Calculated properties

monoclinic Co₆Ge (C2/m) was studied in DFT (r2SCAN), where its largest atomic moment equals 1.97 μB, its magnetisation equals 1.60 T, its size of the spin polarisation at Fermi level equals 67 % and its lead of parallel spins over the best other order equals 82.5 meV per magnetic atom.
Within r2SCAN+U, cubic strontium nickelate is found to have a largest atomic moment of 1.09 μB, a magnetisation of 0.00 T, a size of the spin polarisation at Fermi level of 100 % and a lead of parallel spins over the best other order of 179 meV per magnetic atom.
Within DFT (PBE), hexagonal NiV₅N₄ (P6̄m2) is found to have a largest atomic moment of 0.25 μB, a magnetisation of 0.11 T, a size of the spin polarisation at Fermi level of 7 % and a lead of parallel spins over the best other order of 0.0 meV per magnetic atom.
Within r2SCAN+U, rhombohedral Rb₇Mn₄F₁₈ (R3m) is found to have a largest atomic moment of 4.21 μB, a magnetisation of 0.13 T and a lead of parallel spins over the best other order of -33 meV per magnetic atom.
full-Heusler Fe₂MnGe was studied in DFT (r2SCAN), where its largest atomic moment equals 2.97 μB, its magnetisation equals 0.00 T, its size of the spin polarisation at Fermi level equals 0.0 % and its lead of parallel spins over the best other order equals -109 meV per magnetic atom. In experiments on Fe2MnGe (alloy, P63/mmc), the saturation moment per atom is 1.275 μB (10 K, SQUID magnetometry up to 5 T).
tetragonal vanadium(III) phosphate (I4̄) was studied in DFT (PBE), where its largest atomic moment equals 1.44 μB, its magnetisation equals 0.22 T and its lead of parallel spins over the best other order equals 7 meV per magnetic atom. Experiment gives VPO4 (Cmcm) an ordered moment of 0.8 μB (for V, 2 K, neutron powder diffraction).
cubic Ba₂FeWO₆ (Fm3̄m) was studied in r2SCAN+U, where its largest atomic moment equals 3.51 μB, its magnetisation equals 0.00 T and its lead of parallel spins over the best other order equals -6 meV per magnetic atom. When Ba2FeWO6 (I4/m) is measured, the ordered moment is 3.49 μB (for Fe, 10 K, neutron powder diffraction).
Within DFT (r2SCAN), monoclinic Na₃Mn₄O₈ (C2/m) is found to have a largest atomic moment of 3.28 μB, a magnetisation of 0.50 T and a lead of parallel spins over the best other order of -40 meV per magnetic atom.
Within DFT (r2SCAN), monoclinic Fe₈Rh₃Al (Pm) is found to have a largest atomic moment of 3.14 μB, a magnetisation of 1.90 T, a size of the spin polarisation at Fermi level of 50 % and a lead of parallel spins over the best other order of 71.2 meV per magnetic atom.
Within DFT (r2SCAN), orthorhombic Ti₃CuP₂ (Pmc2₁) (remark: the magnetic order is undecided) is found to have a largest atomic moment of 0.24 μB, a magnetisation of 0.00 T, a size of the spin polarisation at Fermi level of 0.0 % and a lead of parallel spins over the best other order of -2 meV per magnetic atom.
orthorhombic CoICl (I2₁2₁2₁) was studied in DFT (r2SCAN), where its largest atomic moment equals 2.40 μB, its magnetisation equals 0.00 T and its lead of parallel spins over the best other order equals -37 meV per magnetic atom.
rutile FeF2 (P42/mnm) was studied in r2SCAN+U, where its largest atomic moment equals 3.45 μB, its magnetisation equals 0.00 T and its lead of parallel spins over the best other order equals -19 meV per magnetic atom. Measurements on it find an ordered moment of 3.93 μB (rutile, single crystal, for Fe, high-energy nonresonant magnetic x-ray diffraction). Measurements on FeF2 (amorphous) find a saturation moment per atom of 1.3 μB (film, approximate; saturated at high field, below 21 K, magnetization).
cubic Ti₃CrC₄ (Pm3̄m) was studied in DFT (r2SCAN), where its largest atomic moment equals 1.80 μB, its magnetisation equals 0.00 T, its size of the spin polarisation at Fermi level equals 0.0 % and its lead of parallel spins over the best other order equals -181.9 meV per magnetic atom.
NiFeOF3 (Pmn21) was studied in r2SCAN+U, where its largest atomic moment equals 3.87 μB, its magnetisation equals 0.00 T and its lead of parallel spins over the best other order equals -123 meV per magnetic atom.
Within r2SCAN+U, orthorhombic Sr₄Mn₃O₉ (Imm2) is found to have a largest atomic moment of 4.11 μB, a magnetisation of 0.00 T and a lead of parallel spins over the best other order of -84 meV per magnetic atom.
tetragonal RbCoO₂ (P4/nmm) was studied in r2SCAN+U, where its largest atomic moment equals 2.68 μB and its magnetisation equals 0.00 T.
Within r2SCAN+U, FeOF (Pbca) is found to have a largest atomic moment of 3.83 μB, a magnetisation of 0.00 T and a lead of parallel spins over the best other order of -234 meV per magnetic atom. Measurements on FeOF (tetragonal, P42/mnm) find an ordered moment of 4.8 μB (for Fe, neutron diffraction).
tetragonal Ba₃TiTc₂O₉ (P4/mmm) was studied in DFT (r2SCAN), where its largest atomic moment equals 1.48 μB, its magnetisation equals 0.00 T and its lead of parallel spins over the best other order equals -401 meV per magnetic atom.
Ac2NiReO6 (R-3) was studied in r2SCAN+U+rVV10, where its largest atomic moment equals 1.69 μB, its magnetisation equals 0.00 T and its lead of parallel spins over the best other order equals -7 meV per magnetic atom.
Within r2SCAN+rVV10, LaCuTc2O6 (R32) is found to have a largest atomic moment of 1.42 μB and a magnetisation of 0.00 T.
Within DFT (PBE), FeBe2 (Fd-3m) is found to have a largest atomic moment of 1.86 μB, a magnetisation of 0.77 T, a size of the spin polarisation at Fermi level of 15 % and a lead of parallel spins over the best other order of 62 meV per magnetic atom. When FeBe2 (P63/mmc) is measured, the saturation moment per atom is 0.65 μB (magnetization).
orthorhombic CoNiB₂ (Pmmn) was studied in DFT (r2SCAN) (remark: the magnetic order is undecided), where its largest atomic moment equals 0.17 μB, its magnetisation equals 0.00 T, its size of the spin polarisation at Fermi level equals 0.0 % and its lead of parallel spins over the best other order equals -1 meV per magnetic atom.
monoclinic K₂FeO₃ (P2₁/c) was studied in DFT (r2SCAN), where its largest atomic moment equals 2.86 μB, its magnetisation equals 0.00 T and its lead of parallel spins over the best other order equals -89 meV per magnetic atom.
Within DFT (r2SCAN), orthorhombic Mn₃Zn₃GeAs₂ (Amm2) is found to have a largest atomic moment of 4.13 μB, a magnetisation of 0.27 T, a size of the spin polarisation at Fermi level of 31 % and a lead of parallel spins over the best other order of -55 meV per magnetic atom.